Calculated properties

LiSr2Fe3O6 (space group Fmmm) by DFT-r2SCAN -> highest spin moment of any atom 3.390 μB
MoSnS2Te2, sheet by DFT-PBE -> calculated E_gap 0.00 eV
RbScO2 (space group P63/mmc), -4.5% (0001) biaxial strain, out-of-plane dimension fixed by DFT-PBE -> calculated direct band gap 3.952 eV
Y2Sc2InN5 (space group I4/mmm), -1.6% biaxial strain in the (001) plane by PET-OMAD-S (machine-learned potential) -> average volume per atom 12.5 Å^3/atom
Re2MoO9 (space group P4/mmm) by DFT-PBE -> crystal density 6.173 g/cm3, average nearest-neighbour interatomic distance 1.890 Å, a 3.799 Å, cell parameter along the c axis 11.41 Å, average of the 6 shortest interatomic distances from the Re site 1.896 Å
TaVSn2S6TeSe (space group P3m1), biaxial ε∥ = +2.4%, (0001) plane by DFT-r2SCAN -> electronic density of states near the Fermi level (within about 0.4 eV) 0.327 states/eV per atom, spin polarization ratio near the Fermi energy 42.85 %, highest spin moment of any atom 1.463 μB
SrV2C2 (space group P4mm), FM by DFT-PBE -> a 3.818 Å, cell parameter along the c axis 5.809 Å, crystal density 4.186 g/cm3, average nearest-neighbour interatomic distance 2.119 Å
Mo2S3Se (space group Pmn21), biaxial ε∥ = +3%, (010) plane by GFN1-xTB (tight binding) (remark: doubtful: it relaxed to a cell whose proportions differ from the given one's by over 8%) -> calculated E_gap 0.39 eV; vs experiment: Mo2S3Se (alloy, P63/mmc): optical gap 1.79 eV (1 layer, photoluminescence)
Nb2V2CN3 (space group Cmmm) by DFT-PBE -> electronic density of states near the Fermi level (within about 0.2 eV) 0.572 states/eV per atom
PZT 50/50 (space group Pmm2) by MACE-MPA-0 (machine-learned potential) (remark: doubtful: it relaxed to a cell whose proportions differ from the given one's by over 8%) -> B0 64 GPa; vs experiment: PbZr0.5Ti0.5O3 (alloy): bulk modulus 76 GPa (ceramic, sample possibly porous)
Ca2In3As3 (space group P4mm) by PBE+D2 -> electronic density of states near the Fermi level (within about 0.2 eV) 0.280 states/eV per atom
CoNi3Si8 (space group Pmmm), biaxial ε∥ = +1.5%, (001) plane by DFT-PBEsol -> average volume per atom 13.0 Å^3/atom
MnFeAs2O6 (space group Cm) by DFT-PBE -> electronic density of states near the Fermi level (within about 0.2 eV) 0.318 states/eV per atom, spin polarization ratio near the Fermi energy -53.09 %, highest spin moment of any atom 3.848 μB
In4PO4I (space group C2/m) by MACE-MPA-0 (machine-learned potential) -> lowest zone-center optical phonon frequency (negative if imaginary) -97.66 cm⁻¹
SnSSe, sheet, at the lattice parameters of MoSSe by DFT-PBEsol (remark: doubtful) -> work function 4.99 eV
zinc blende scandium nitride (space group F-43m) by DFT-PBE -> arithmetic mean of the Voigt and Reuss shear moduli 45.45 GPa, Young's modulus (Voigt–Reuss–Hill average) 123.0 GPa, elastic constant C11 171.1 GPa, elastic constant C12 123.7 GPa, elastic constant C44 70.18 GPa
Fe3AlSi (space group Pm-3m) by PET-OMat-S (machine-learned potential) -> elastic constant C11 298.9 GPa, elastic constant C12 -15.91 GPa, elastic constant C44 -0.83 GPa
TaNbRu2 (space group P4/mmm), +3% (100) biaxial strain, out-of-plane dimension fixed by DFT-PBEsol (remark: doubtful) -> mean Fermi speed 3.723 10⁵ m/s, strain energy per atom 46.10 meV atom⁻¹
HfZrTi2O8 (space group C222), +3% uniaxial strain along [010] by DFT-r2SCAN (remark: doubtful) -> directionally averaged hole effective mass (harmonic mean) 3.328 m₀
Fe3AlB (space group Pm-3m), at the lattice parameters of Fe3AlC by DFT (LDA) -> total magnetic moment per atom 0.81 μ_B/atom
Ga5PAs4 (space group R3m), biaxial ε∥ = +0.5%, (0001) plane by DFT-PBEsol -> ε⊥ (normal to the (0001) plane) -0.231 %
Sr3ZrHfTiO9 (space group Amm2), at 10 GPa by PET-OMAD-S (machine-learned potential) -> average volume per atom 12.5 Å^3/atom
ilmenite-type lithium tantalate by SevenNet-0 (machine-learned potential) -> average volume per atom 11.5 Å^3/atom; vs experiment: LiTaO3 (R3c): volume 10.57 Å³/atom (293 K, diffraction)
nickel(II) oxide (space group R-3m), under uniaxial strain of -1% in the [11-20] direction by DFT-PBEsol (remark: doubtful) -> directionally averaged hole effective mass (harmonic mean) 0.889 m₀; vs experiment: unstrained NiO (rocksalt, Fm-3m): hole mass 6 m_e